Computed values

| Formula | Space group | Case | observed | Functional | Remark | Elastic Debye temperature [K] |
|---|---|---|---|---|---|---|
| ordered In0.4Al0.6As0.8Sb0.2 | R3m, rhombohedral | - | - | PET-OMat-S+D3(BJ) (machine-learned potential) | - | 283.4 |
| ordered Ge0.25Si0.75 | P-4m2, tetragonal | - | - | revTPSS | - | 520.8 |
| TiSiO4 | F-43m | - | - | DFT-PBE | - | 458.1 |
| rock-salt CdS | Fm-3m | - | CdS (wurtzite, P63mc): Debye temperature 219.32 K (from elastic constants) | MACE-MPA-0 (machine-learned potential) | - | 279.3 |
| B2PAs | P-4m2 | - | - | DFT-PBEsol | - | 821.1 |
| ordered Sc0.25Ga0.25Al0.5N | Pm, monoclinic | - | - | DFT-PBEsol | - | 657.9 |
| In2Sc2YN5 | Imm2, orthorhombic | - | - | DFT-PBEsol | - | 597.3 |
| nickel | Fm-3m, cubic | - | Debye temperature 456 K (bulk) | DFT (LDA) | - | 539.1 |
| GaAl2F9 | P4/mmm | - | - | DFT-PBEsol | - | 666.5 |
| yttrium orthotantalate | I41md, tetragonal | - | - | DFT-PBE | - | 439.1 |
| ordered In0.5Ga0.5P0.5Sb0.5 | Pmm2, orthorhombic | - | - | DFT-PBE | - | 261.4 |
| TaC | P-6m2 | on the lattice of MoC | unstrained TaC (rock salt, Fm-3m): Debye temperature 590 K (powder, calorimetric, specific heat) | DFT-PBEsol | - | 542.2 |
| FeZnO2 | Pmmm, orthorhombic | - | - | PET-OMat-S (machine-learned potential) | doubtful | 424.6 |
| SnPb4Te5 | I4/mmm, tetragonal | - | - | DFT-PBE | - | 185.4 |
| MgSrSe2 | R-3m, rhombohedral | - | - | PBEsol+D3 | - | 306.6 |
| TaNbP2 | Pmma | - | - | DFT-PBEsol | - | 369.3 |
| wurtzite aluminium nitride | - | - | Debye temperature 988 K (300 K) | DFT-r2SCAN | - | 963.8 |
| InScYN3 | Imm2, orthorhombic | - | - | DFT-PBEsol | - | 579.2 |
| ReNa2Cl6 | R-3 | - | - | rVV10 | not the ground state | 157.1 |
| sinoite (disilicon dinitride oxide) | - | - | - | DFT-r2SCAN | - | 868.6 |
| ZnNi3 | Pm-3m, cubic | constrained to the Ni3Si lattice | - | DFT (LDA) | - | 466.5 |
| AlGaInN3 | P3m1, trigonal | - | - | DFT-PBEsol | - | 547.2 |
| 2H-gallium(III) antimonide | - | - | GaSb (sphalerite, F-43m): Debye temperature 265.5 K (from elastic constants, from elastic moduli, at 0 K) | DFT-r2SCAN | - | 264.7 |
| Ga4AsSb2P | Pm | - | - | DFT-PBE | - | 287.1 |
| Zn3Mn | Pm-3m, cubic | - | - | DFT-PBE | not the ground state | 350.0 |
| TiHfCN | P4/mmm | - | - | DFT-r2SCAN | - | 687.4 |
| zirconium(III) nitride | P63/mmc, hexagonal | constrained to the TaN lattice | unstrained ZrN (B1, Fm-3m): Debye temperature 515 K (calorimetric, computed per mole of metal atoms only, low-temperature specific heat) | DFT-PBEsol | - | 686.9 |
| hexagonal tungstia | P6/mmm, hexagonal | - | WO3 (phase not stated): Debye temperature 380 K (1 to 55 K, calorimetric, heat capacity) | PET-OMAD-S (machine-learned potential) | - | 557.5 |
| Ga2AlSbAs2 | Pm | - | - | DFT-PBE | - | 305.2 |
| HfAl2BaO6 | P4/mmm, tetragonal | - | - | DFT-PBE | - | 604.9 |
| fcc cobalt metal | - | - | Debye temperature 410 K (cubic) | DFT-PBE | - | 502.1 |
| NbW2TiO8 | Pmmm, orthorhombic | - | - | DFT-PBE | - | 550.8 |